Q: What does PBE give for sinoite (Si$_2$N$_2$O) (+1% uniaxial deformation along [100])?
A: The cell volume per atom is 12.2 Å3/atom.
When unstrained Si2N2O (Cmc21) is measured, the volume is 11.76 Å³/atom (diffraction).

Task: estimate the MACE-MPA-0 (machine-learned potential) result for TiMo$_2$ (space group Fmmm, orthorhombic) (+1.5% biaxial strain parallel to (010)).
Answer: cell volume per atom 16.0 Å3/atom

Task: estimate the MACE-MPA-0 (machine-learned potential) result for SnGe$_3$Te$_4$ (space group Cmmm, orthorhombic).
Answer: cell volume per atom 28.4 Å3/atom

Q: What does MACE-MPA-0 (machine-learned potential) give for ZnCdSn$_2$O$_6$ (space group R3, rhombohedral)?
A: The cell volume per atom is 12.7 Å3/atom.

Task: estimate the PBEsol result for BaO6BrCl (space group Cc) (+0.8% biaxial strain in the (010) plane).
Answer: cell volume per atom 17.7 Å3/atom

Task: estimate the r2SCAN result for SnSi$_2$O$_6$ (space group C2, monoclinic).
Answer: cell volume per atom 14.0 Å3/atom

Task: estimate the r2SCAN result for D022 TaAl$_3$.
Answer: cell volume per atom 15.6 Å3/atom
Experiment gives it a volume of 15.75 Å³/atom (293 K, diffraction).

Task: estimate the PBE+U result for orthorhombic Ba2YMn4O8 (space group Cmmm).
Answer: cell volume per atom 15.0 Å3/atom